{"compound": "Pb5S2Se2Te", "space_group": "#12", "method": "GW (G0W0 from HSE06)", "calculated E_g (direct) [eV]": 0.859}
{"compound": "litharge (OPb)", "system": "under uniaxial strain of +1% in the [110] direction", "method": "DFT-LDA", "calculated E_g (direct) [eV]": 2.182, "expt.": "unstrained OPb (P4/nmm): smallest direct gap = 2.84 eV (300 K, optical absorption)"}
{"compound": "RbKAgAs", "space_group": "P21/m", "method": "r2SCAN meta-GGA", "calculated E_g (direct) [eV]": 1.525}
{"compound": "Al2O4Zn spinel", "system": "uniaxially strained by +1% along [110], zero transverse strain", "method": "vdW-DF3-opt1", "calculated E_g (direct) [eV]": 3.913}
{"compound": "Cd6O8Ti", "space_group": "#225", "system": "at 2 gigapascals", "method": "HSE12s", "calculated E_g (direct) [eV]": 1.979}
{"compound": "Ca6MoO12W", "space_group": "#148", "system": "under uniaxial strain of +3% in the [11-20] direction", "method": "HSE06 hybrid DFT", "calculated E_g (direct) [eV]": 4.115}
{"compound": "Cl16Ge3Sn3", "space_group": "#1", "system": "under uniaxial strain of +3% in the [100] direction", "method": "DFT-LDA", "calculated E_g (direct) [eV]": 1.458}
{"compound": "Ag3K2LiO8V2", "space_group": "#81", "method": "r2SCAN meta-GGA", "calculated E_g (direct) [eV]": 2.019}
{"compound": "Al2GaP3", "space_group": "#9", "method": "DFT (PBEsol)", "calculated E_g (direct) [eV]": 1.796}
{"compound": "Pb3SSeTe", "space_group": "#12", "system": "biaxially strained by -1.2% in the (100) plane", "method": "HSE06 hybrid DFT", "calculated E_g (direct) [eV]": 0.853, "directional harmonic mean hole mass ⟨1/m_h*⟩⁻¹ [m_0]": 0.135, "strain energy [meV per atom]": 1.830, "⟨σ_∥⟩ (tension positive) [GPa]": -0.829}
{"compound": "Ga3PAs2", "space_group": "I-4m2", "method": "LMBJ", "calculated E_g (direct) [eV]": 1.919}
{"compound": "Br4Cl2CsLiTe", "space_group": "#5", "system": "at 2 gigapascals", "method": "HSE06 hybrid DFT", "calculated E_g (direct) [eV]": 3.336}